compound & space group & case & theory & remark & result & measured \\
\hline
rhombohedral CdPbS2 & R3m, No. 160 & external pressure of 6 GPa & PW91 & - & hole effective mass (harmonic mean over directions) 0.733 m_e & - \\
cubic Mn2LiS4 & Fd-3m, No. 227 & - & SevenNet-0 (machine-learned potential) & - & ΔH_f -0.74 eV per atom & - \\
antifluorite Be2C & - & - & PBEsol & - & volume 6.8 Å3/atom & volume 6.77 Å³/atom (diffraction) \\
inverse spinel MgGa2O4 & Imma & +1.5% uniaxial strain along [001] & PET-OMAD-S (machine-learned potential) & - & E_strained − E_unstrained 1.356 meV per atom; applied uniaxial stress (σ > 0 for tension) 2.778 GPa & - \\
HfWTi2Si4 & Pm & +1.6% uniaxial strain along [100] & PBEsol & - & volume 15.0 Å3/atom & - \\
chalcopyrite GaAgSe2 & - & -3.6% biaxial strain parallel to (001) & HSE06@PBE & - & calculated bandgap 1.33 eV & unstrained GaAgSe2 (chalcopyrite, I-42d): band gap 1.8 eV (298 K) \\
orthorhombic SnCd2MgO4 & Amm2, No. 38 & +2% [010] uniaxial strain, lateral dimensions fixed & MACE-MPA-0+D3(BJ) (machine-learned potential) & doubtful: it relaxed to a cell whose proportions differ from the given one's by over 8% & E_strained − E_unstrained 1.562 meV per atom; applied uniaxial stress (σ > 0 for tension) 1.694 GPa & - \\
rhombohedral ZnScInO4 & R3m, No. 160 & +1.6% biaxial strain parallel to (11-20) & PBE & - & hole effective mass (harmonic mean over directions) 1.785 m_e & - \\
monoclinic LiBSe2 & Cm, No. 8 & - & PBEsol & without LO-TO splitting & highest Γ-point phonon frequency 813 cm-1 & - \\
novgorodovaite (CaCH2O3Cl) & - & -1.5% (001) biaxial strain, out-of-plane dimension fixed & r2SCAN & - & E_strained − E_unstrained 3.620 meV per atom; average in-plane normal stress (+ tensile, − compressive) -2.877 GPa & - \\
trigonal Al3ScN4 & P3m1, No. 156 & - & PBEsol & - & calculated bandgap 2.98 eV & - \\
LuBi2O4Br & P4/mmm & on the lattice of NdBi2O4Br & PBE & - & calculated minimum direct energy gap 1.571 eV & - \\
tetragonal AlMoN2 & P4/mmm, No. 123 & in the MoVN2 lattice & PBEsol & - & average v_F 5.595 10⁵ m/s & - \\
trigonal ScGe2GaTe5 & P3m1, No. 156 & +1% biaxial strain parallel to (0001) & rVV10 & - & electronic density of states near the Fermi level (within about 0.2 eV) 0.428 states/eV per atom; average in-plane normal stress (+ tensile, − compressive) 0.535 GPa & - \\
rhombohedral In3GaO6 & R-3, No. 148 & - & PBE & - & single-crystal elastic constant C33 159.1 GPa; single-crystal elastic constant C44 48.00 GPa; Voigt-Reuss-Hill Poisson ratio ν_VRH 0.290; longitudinal acoustic velocity (polycrystalline average) 5.563 km/s; v_t (polycrystal) 3.025 km/s; elastic Debye temperature θ_D 428.1 K & - \\
tetragonal TiHfSr2O6 & P4/mmm, No. 123 & external pressure of 12 GPa & PBEsol & - & m_e* 0.56 m_e & - \\
triclinic V2NiO6 & - & -2% uniaxial deformation along [001] & PBEsol & - & volume 10.4 Å3/atom & unstrained V2NiO6 (P-1): volume 10.88 Å³/atom (diffraction) \\
wurtzite LiBr & - & - & PBEsol & without LO-TO splitting & highest Γ-point phonon frequency 335 cm-1 & LiBr (Fm-3m): highest zone-centre phonon 170 cm⁻¹ (film, far-infrared transmission) \\
hcp Ti & - & - & PBEsol & without LO-TO splitting & highest Γ-point phonon frequency 192 cm-1 & - \\
tetragonal Hf3Ge2 & P4/mbm, No. 127 & -3% biaxial strain parallel to (110) & r2SCAN & - & out-of-plane strain normal to (110) 2.368 % & - \\
trigonal YLaO3 & P3m1, No. 156 & external pressure of 10 GPa & PBEsol & - & m_e* 0.98 m_e & - \\
trigonal Mo5W3N8 & P3m1, No. 156 & +2% biaxial strain parallel to (0001) & optB88-vdW & doubtful: the average over energy may be far from the value at the Fermi level itself, and can even change the other way & electronic density of states near the Fermi level (within about 0.4 eV) 0.388 states/eV per atom & - \\
H2O & P42nm & - & r2SCAN+D3(BJ) & - & a 3.349 Å; lattice parameter c 3.157 Å; mass density 1.689 g/cc; average nearest-neighbor distance ⟨d_NN⟩ 0.984 Å & H2O (ice, P63/mmc): density 0.917 g/cm³ (269 K) \\
wurtzite GaN & P63mc & - & GW (G0W0 from PBE) & - & calculated minimum direct energy gap 2.618 eV & band gap 3.4 eV (wurtzite, optical) \\